Simulation summary

Q: What does GGA-PBEsol give for BaPt<sub>2</sub>CuAu<sub>2</sub> [No. 66]?
A: The compression modulus is 126 GPa.

Task: estimate the PET-MAD-S 1.6 (machine-learned potential) result for VMo<sub>3</sub> [No. 71].
Answer: compression modulus 186 GPa

Q: What does rVV10 give for WHfTe<sub>3</sub>S [No. 8]?
A: The compression modulus is 38 GPa.

Q: What does r²SCAN give for CuPt<sub>2</sub>NiAl<sub>4</sub> [No. 47]?
A: The compression modulus is 176 GPa.

Task: estimate the GGA-PBEsol result for Y<sub>4</sub>RuCu<sub>2</sub>Zn [No. 166].
Answer: compression modulus 84 GPa

Task: estimate the GGA-PBEsol result for Ti<sub>6</sub>MoCo<sub>5</sub> [No. 65].
Answer: compression modulus 195 GPa

In experiments on Ti2O3 (R-3c), the bulk modulus is 206 GPa (powder, synchrotron X-ray diffraction in a diamond anvil cell).
Q: What does GGA-PBEsol give for corundum-type Ti<sub>2</sub>O<sub>3</sub> [No. 167]?
A: The compression modulus is 234 GPa.

Q: What does MACE-MPA-0 (machine-learned potential) give for Hf<sub>2</sub>RuRh [No. 123]?
A: The compression modulus is 169 GPa.

Q: What does PET-OMat-S (machine-learned potential) give for Co4ZrNbGe4 [Cmmm]?
A: The compression modulus is 164 GPa.

Task: estimate the PET-OMAD-S (machine-learned potential) result for Cd<sub>5</sub>HgTe<sub>6</sub> [No. 157].
Answer: compression modulus 40 GPa

Task: estimate the GGA-PBEsol result for Ru4Co [R-3m].
Answer: compression modulus 305 GPa

Q: What does MACE-MPA-0+D3(BJ) (machine-learned potential) give for InAlTeS<sub>2</sub> [No. 8]?
A: The compression modulus is 37 GPa.

Task: estimate the PET-OMAD-S (machine-learned potential) result for AgAlS2 [P3m1].
Answer: compression modulus 85 GPa

Task: estimate the GGA-PBEsol result for ScHfIr<sub>2</sub> [No. 71].
Answer: compression modulus 203 GPa

Q: What does GGA-PBEsol give for Hf<sub>2</sub>TaNb<sub>3</sub>W<sub>2</sub>Si<sub>4</sub> [No. 6]?
A: The compression modulus is 209 GPa.

Q: What does MACE-MPA-0 (machine-learned potential) give for MnFe<sub>2</sub>Ni [No. 156]?
A: The compression modulus is 141 GPa.

Q: What does rVV10 give for Hf<sub>2</sub>Sn<sub>2</sub>PtSe<sub>10</sub> [No. 8]?
A: The compression modulus is 34 GPa.

Q: What does GGA-PBEsol give for CsAuTe<sub>2</sub>Se [No. 15]?
A: The compression modulus is 16 GPa.

Q: What does PET-OMat-S+D3(BJ) (machine-learned potential) give for Ga<sub>5</sub>Al<sub>3</sub>Se<sub>7</sub>S [No. 156]?
A: The compression modulus is 31 GPa.

Q: What does GGA-PBEsol give for TiNbMoCo [No. 44]?
A: The compression modulus is 203 GPa.

Q: What does MACE-MPA-0 (machine-learned potential) give for Zr<sub>4</sub>CuGa [No. 124]?
A: The compression modulus is 94 GPa.

Task: estimate the PET-OMat-S (machine-learned potential) result for YNi<sub>3</sub>Si<sub>2</sub> [No. 194].
Answer: compression modulus 136 GPa

Q: What does PET-MAD-S 1.6 (machine-learned potential) give for CaMg<sub>4</sub>Au<sub>2</sub> [No. 136]?
A: The compression modulus is 58 GPa.

Q: What does GGA-PBEsol give for AgBiOSe [P4/nmm]?
A: The compression modulus is 84 GPa.

Q: What does MACE-MPA-0 (machine-learned potential) give for In<sub>4</sub>AlP<sub>3</sub>Sb<sub>2</sub> [No. 44]?
A: The compression modulus is 57 GPa.

Q: What does PET-OMAD-S (machine-learned potential) give for Ta<sub>4</sub>CS<sub>5</sub> [No. 12]?
A: The compression modulus is 99 GPa.

Q: What does GGA-PBEsol give for Au<sub>3</sub>In<sub>5</sub>Sn [No. 44]?
A: The compression modulus is 71 GPa.

Task: estimate the PET-MAD-S 1.6 (machine-learned potential) result for Cu<sub>2</sub>SnS<sub>3</sub> [No. 36].
Answer: compression modulus 72 GPa

Task: estimate the SevenNet-0 (machine-learned potential) result for Sr<sub>4</sub>Ca<sub>2</sub>SSe<sub>3</sub>Te<sub>2</sub> [No. 12].
Answer: compression modulus 39 GPa

Q: What does HSE give for Cs<sub>2</sub>Rb<sub>2</sub>AgAuP<sub>2</sub> [No. 5]?
A: The compression modulus is 19 GPa.

Q: What does PET-MAD-S 1.6 (machine-learned potential) give for LaY<sub>5</sub>As<sub>3</sub>P<sub>3</sub> [No. 8]?
A: The compression modulus is 76 GPa.

Task: estimate the SevenNet-0 (machine-learned potential) result for In<sub>7</sub>N<sub>2</sub>PAs<sub>4</sub> [No. 44].
Answer: compression modulus 56 GPa